DFT results

Cd1 O2 Sn1 [No. 123], on the lattice of CdZnO2
functional: GGA-PBE
mean distance to the nearest neighbour: 2.293 Å
mean distance from the Sn site to its 6 nearest neighbours: 2.299 Å

Ag2 Ba1 Se2 [No. 139]
functional: PET-OMat-S (machine-learned potential)
elastic constant C44: 12.32 GPa
Poisson's ratio (Hill average): 0.336
longitudinal speed of sound in a polycrystal: 3.261 km/s
transverse speed of sound in a polycrystal: 1.622 km/s
elastic Debye temperature: 183.8 K

orthorhombic OsB2 [Pmmn], at 8 GPa
functional: SCAN
computed band gap: 0.0 eV
observed: OsB2 (Pmmn) at ambient pressure: band gap = 0 eV (a metal, no gap)

ordered In0.5Ga0.5S0.375Se0.625 [No. 156]
functional: RPBE+D3
mean electron effective mass: 0.14 electron masses